Calculated properties

DFT (r2SCAN) predicts that defect chalcopyrite cadmium indium telluride (external pressure of 4 GPa) has a length of lattice vector a of 6.103 Å, a unit-cell edge length c of 12.17 Å, a ρ of 6.243 g/cm^3, a mean distance to the closest neighbouring atom of 2.765 Å, a minimum first-shell distance around In of 2.760 Å and a longest In bond length in the first coordination shell of 2.779 Å. Experiment gives CdIn2Te4 (I-4) at ambient pressure a = 6.205, c = 12.401 Å (X-ray diffraction). Experiment gives CdIn2Te4 (defect chalcopyrite, I-4) at ambient pressure a density of 5.9 g/cm³.
GW (G0W0@HSE06) predicts that LiBiSSe in R3m has a computed energy band gap of 2.00 eV.
hybrid DFT (HSE06) predicts that orthorhombic GeS in Pnma (-0.8% uniaxial strain along [001]) has a computed lowest direct bandgap of 1.755 eV. In experiments on unstrained GeS (Pnma), the smallest direct gap is 1.7 eV (single crystal, 20 K, photoreflectance).
DFT-PBEsol gives Ti₂VAlC₂ in P6₃mc a cell volume per atom of 11.8 Å3/atom.
SevenNet-l3i5 (machine-learned potential) predicts that Na₂PdS₂ in Cmc2₁ (remark: without LO-TO splitting) has a maximum zone-center phonon frequency (no LO-TO splitting) of 299 1/cm.
DFT-PBEsol predicts that Nowotny–Juza lithium zinc phosphide (under biaxial strain of -1% in the (111) plane) has a cell volume per atom of 14.9 Å3/atom. As measured, unstrained LiZnP (F-43m) has a volume of 16.08 Å³/atom (diffraction).
DFT (r2SCAN) predicts that Hg₄Zn₂S₃Se₃ in P3m1 (remark: without LO-TO splitting) has a maximum zone-center phonon frequency (no LO-TO splitting) of 315 1/cm.
optB86b-vdW gives TaGe in I4₁/amd a formation energy from the elements of 0.01 eV/atom.
DFT (LDA) predicts that LiFeBr4 in Cmmm has a net magnetization of 0.00 μB/atom.
PET-OMAD-S (machine-learned potential) predicts that Sc₄Pb₃Ge in Cm has a Voigt–Reuss–Hill shear modulus of 27.78 GPa, an aggregate Young's modulus Y (VRH) of 73.61 GPa, a highest Gamma-point phonon wavenumber of the calculated cell of 226.7 1/cm, a ΔE_mix vs. Cmcm ScPb and Cmcm ScGe of 61.91 meV atom⁻¹, a Poisson's ratio (Voigt–Reuss–Hill average) of 0.325 and a longitudinal wave velocity of the polycrystalline aggregate of 3.688 km/s.
AFQMC gives SiSeS in P2/m an atomisation energy per atom of 3.992 eV/atom.
DFT-PBEsol predicts that LiTiRhPb in F4̄3m ([001] axis strained uniaxially by +0.5%) (remark: without LO-TO splitting) has a maximum zone-center phonon frequency (no LO-TO splitting) of 387 1/cm.